Calculated properties

## Hg3Li4Sn (space group Im-3m)
r²SCAN results
net moment: 0.0 μB/atom

## Cl6HgPd (space group R-3c)
r2SCAN+rVV10 results
net moment: 0.0 μB/atom

## La2O2Se (space group P-3m1)
HSE06 results
computed band gap: 3.4 eV

## CaS4Sb2 (space group R-3m)
r2SCAN+rVV10 results
density: 4.04 g/cm³
cohesive energy: 3.72 eV/atom

## InLiMg2 (space group F-43m)
r²SCAN results
computed band gap: 0.0 eV

## CaPbSr (space group Pnma)
HSE06 results
volume: 35 Å³/atom
experimental value: volume 35.84 Å³/atom (diffraction)

## In4O9Y2 (space group P-3c1)
r²SCAN results
energy above competing phases: 44 meV/atom

## C7PSr2 (space group P-1), wavelength: 633, thickness: 10
r2SCAN, from the optical spectrum results
plasma energy of the free electrons: 3.31 eV

## NaOTl (space group Cm)
r2SCAN+rVV10 results
volume: 19 Å³/atom

## Na2PdS2 (space group Cmc21)
r²SCAN results
energy of formation: -1.0 eV/atom

## anti-K2NiF4-type As2Ba4O
G0W0 with spin-orbit coupling results
computed band gap: 1.6 eV

## As2Li5Na (space group P4/mmm)
r²SCAN results
net moment: 0.0 μB/atom

## TiOBr (space group Pmmn)
HSE06+D3 results
net moment: 0.0 μB/atom

## CsPt2Bi2 (space group P63/mmc)
r²SCAN results
computed band gap: 0.0 eV

## CaN2Zn2 (space group P-3m1)
r²SCAN results
volume: 12 Å³/atom

## NaP4Si2Ta (space group R3m)
r2SCAN+rVV10 results
net moment: 0.0 μB/atom